Calculated properties

When the point defect Cu_Mg (13-fold site) in Mg6CoSn2 (space group P-62m) (1 in every 18 substituted) is calculated with r²SCAN, the substitution energy is 0.75 eV.
We ran GGA-PBEsol on the point defect Ge_Cu in L12 Au3Cu (1 in every 8 substituted) and found that its density of states within about 0.4 eV of the Fermi level is 0.323 states/eV per atom.
When the neutral point defect V_B in AlBNP (space group R3m) (simulation box of 64 atoms) is calculated with DFT-LDA (remark: doubtful), the computed widest gap near the Fermi level is 0.263 eV.
When the (110) surface of TiHfCN (space group P4/mmm) (6.6 Å film) is calculated with GGA-PBEsol, the work function is 3.16 eV.
When a neutral Ga interstitial in Ga2PSb (space group P1) (24-atom cell) is calculated with r²SCAN, the largest shift of a host atom is 0.185 Å.
When FeCo3Pt (space group P2_1/m) is calculated with GGA-PBEsol, the energy of formation is -0.03 eV per atom.
We ran LAK on the (100) face of K2CdSbH (space group P2_1/m) (21.2 Å slab) and found that its ionization potential is 2.03 eV.
We ran DFT-LDA on the point defect Pb_Sn (site 1 of 3) in Sn3Ge6Si (space group Cm) (1 in every 9 substituted) (remark: doubtful: it includes the strain energy of another functional's geometry) and found that its substitution energy is 0.46 eV.
We ran r²SCAN on a neutral N interstitial in Y3Sc5N8 (space group Cm) (32-atom cell, from the pure elements) and found that its defect formation energy is 2.65 eV.
We ran vdW-DF2 on a two-dimensional crystal of PbZnSe2 (space group P6_3mc) (2L) (remark: doubtful: the k-mesh, or the interpolation on it, may be too coarse) and found that its work function is 2.56 eV.
We ran GGA-PBEsol on the (001) face of MgHf4N5 (space group I4/m) (8.9 Å slab) and found that its surface energy is 1.61 J/m².
When CdSiPAs (space group Cc) is calculated with PET-OMat-S (machine-learned potential), the energy of formation is -0.16 eV per atom.
We ran BEEF-vdW on the (10-10) face of CeSn (space group P6_3/mmc) (7.5 Å slab) (remark: doubtful: it includes the strain energy of another functional's geometry) and found that its surface energy is 0.70 J/m².
When VMo3Ga2C2 (space group P3m1) is calculated with HSE, the density of states within about 0.2 eV of the Fermi level is 0.504 states/eV per atom.
We ran HSEsol on orthorhombic perovskite NaCoF3 (remark: not the ground state) and found that its net moment is 0.60 μB per atom.
We ran r²SCAN on a neutral H interstitial in RuPt4 (space group I4/m) (30-atom cell) and found that its density of states within about 0.4 eV of the Fermi level is 1.241 states/eV per atom.
When Zn substituting for Al (4-fold site) in CaPtAl4 (space group P21/m) (1 in 16) is calculated with GGA-PBEsol, the substitution energy is 0.55 eV.
When the point defect Zn_Al in CrFe2AlB4 (space group Pmmm) (1 in every 4 substituted) is calculated with r²SCAN, the lattice constant a is 2.856 Å, the lattice constant b is 2.923 Å, the lattice constant c is 8.080 Å, the mean distance from the doped site to its 2 nearest neighbours is 2.222 Å and the change in volume per atom is -0.794 %.
When the (010) face of potassium tetrafluoromanganate(III) (KMnF4) (space group P2_1/c) (11.5 Å slab) is calculated with MACE-MPA-0 (machine-learned potential), the surface energy is 0.36 J/m².
We ran AM05 on the neutral point defect Sn_Ge (site 1 of 2) in SnSiGe2 (space group C222) (24-atom cell, chemical potentials of the pure elements) (remark: doubtful: it includes the strain energy of another functional's geometry) and found that its defect formation energy is 0.34 eV.
We ran GGA-PBEsol on K2NaInI4 (space group P2/m) and found that its static permittivity is 8.9.
When hexagonal ZrO (space group P-62m) is calculated with MACE-MPA-0 (machine-learned potential), the volume is 13.1 Å³ per atom. When ZrO (Fm-3m) is measured, the volume is 12.33 Å³/atom (diffraction).
When Ni substituting for Fe in Fe2Co2Al7 (space group C2/m) (1 in 6) is calculated with GGA-PBEsol, the lattice constant a is 6.108 Å, the lattice constant b is 7.378 Å, the lattice constant c is 6.447 Å, the mean distance from the doped site to its 11 nearest neighbours is 2.538 Å and the change in volume per atom is -0.060 %.
When a two-dimensional crystal of CaZnAsCl (space group R-3m) (2L) is calculated with optB86b-vdW, the ionization potential is 4.99 eV.
We ran r²SCAN on the neutral point defect N_i in Zr4N3 (space group I4/mmm) (simulation box of 35 atoms) and found that its density of states within about 0.4 eV of the Fermi level is 0.399 states/eV per atom.
When ScRu2P2 (space group I4/mmm) is calculated with HSE (remark: doubtful: it includes the strain energy of another functional's geometry), the energy of formation is -1.18 eV per atom.
We ran GGA-PBEsol on a (10-10) film of Sr5Mg (about 12 Å thick ({11-20} on the underlying hexagonal axes), with Ca for the outermost Sr) and found that its work function is 2.62 eV.
We ran r2SCAN+rVV10 on the (100) face of Ti2Mo3 (space group C2/m) (12.7 Å slab) and found that its density of states within about 0.2 eV of the Fermi level is 1.055 states/eV per atom.
We ran DFT-LDA on the neutral point defect H_i in LuLaO2 (space group R-3m) (simulation box of 28 atoms) and found that its density of states within about 0.4 eV of the Fermi level is 0.276 states/eV per atom.
We ran SOGGA on the point defect C_N in La2ZnN2 (space group I4/mmm) (1 in every 10 substituted) (remark: doubtful: it includes the strain energy of another functional's geometry) and found that its substitution energy is 2.75 eV.
We ran r²SCAN on Co3Pd4Ni (space group P-6m2) and found that its density of states within about 0.4 eV of the Fermi level is 0.983 states/eV per atom, its spin polarisation near the Fermi level is -69.68 % and its largest spin moment on one atom is 2.218 μB.
When the neutral point defect V_Ga in Sc2GaAl2N5 (space group Imm2) (simulation box of 50 atoms) is calculated with r2SCAN+D3(BJ)-ATM, the net spin moment of the cell is 3 μB and the largest spin moment on one atom is 0.640 μB.